First-principles data

| Crystal | Symmetry | Case | Method | Remark | Volume [Å³/atom] | expt. |
|---|---|---|---|---|---|---|
| ordered SnS0.25Se0.5Te0.25 | Pm, no. 6 | - | r2SCAN+rVV10 | - | 28.1 | - |
| SnSi6 | R3m | - | PBE | - | 22.4 | - |
| HfMoTiN3 | Imm2, no. 44 | - | PBEsol | - | 10.2 | - |
| monoclinic BaBiO3 | C2/m, no. 12 | - | PBE | - | 17.1 | volume = 16.35 Å³/atom (diffraction) |
| PdNiGeSi | Pm, no. 6 | - | PET-OMat-S (machine-learned potential) | - | 14.4 | - |
| ordered Sc0.6Al0.4N | Immm, no. 71 | - | PET-OMat-S (machine-learned potential) | - | 10.3 | - |
| InSn | P63/mmc | - | r2SCAN | - | 29.0 | - |
| Sr3HfMn2O9 | P4mm, no. 99 | -0.75% biaxial strain in the (001) plane | r2SCAN | - | 11.9 | - |
| WReS4 | P-3m1 | - | rev-vdW-DF2 | - | 17.8 | - |
| Ti2Ni2InP | R3m, no. 160 | - | LDA | - | 14.7 | - |
| B1 LiBr | - | at 20 GPa | PET-OMAD-S (machine-learned potential) | - | 14.3 | LiBr (Fm-3m) at ambient pressure: volume = 20.81 Å³/atom (diffraction) |
| Ga2AlNAs2 | P3m1, no. 156 | -0.75% biaxial strain in the (0001) plane | PET-OMAD-S (machine-learned potential) | - | 18.4 | - |
| ordered Sc0.5In0.5N | R-3m, no. 166 | - | rev-vdW-DF2 | - | 12.1 | - |
| SnWO5 | Pm, no. 6 | +2.25% biaxial strain in the (010) plane | PET-OMat-S (machine-learned potential) | - | 14.8 | - |
| GeBiSbS4 | I-4m2 | - | SevenNet-0 (machine-learned potential) | - | 24.8 | - |
| α-Si3N4 | P31c, no. 159 | -1% biaxial strain in the (0001) plane | PET-OMat-S (machine-learned potential) | - | 10.5 | unstrained Si3N4 (P31c): volume = 10.49 Å³/atom (diffraction) |
| SrAl2ZrO6 | P4/mmm, no. 123 | - | rigid-ion Morse (force field) | - | 10.2 | - |
| pyrite IrTe2 | - | - | PET-OMat-S (machine-learned potential) | - | 23.3 | IrTe2 (C2): volume = 23.77 Å³/atom (100 K, diffraction) |
| W2MoTi3Si3 | I4mm, no. 107 | - | PET-MAD-S 1.6 (machine-learned potential) | - | 15.0 | - |
| ordered Hf0.5Zr0.5O2 | P-4m2, no. 115 | +1.5% biaxial strain in the (100) plane | r2SCAN | - | 11.4 | - |
| ZrV5CN5 | P3m1, no. 156 | +1% biaxial strain in the (0001) plane | GFN1-xTB (tight binding) | doubtful: it relaxed to a cell whose proportions differ from the given one's by over 8% | 9.2 | - |
| Al2S3 | Cc, no. 9 | -1.5% biaxial strain in the (001) plane | MACE-MPA-0+D3(BJ) (machine-learned potential) | - | 20.7 | - |
| CoNi2Si6 | Immm, no. 71 | +0.75% biaxial strain in the (001) plane | PBEsol | - | 12.8 | - |
| MnVCS | P3m1, no. 156 | +1.2% biaxial strain in the (0001) plane | PET-OMat-S (machine-learned potential) | - | 11.4 | - |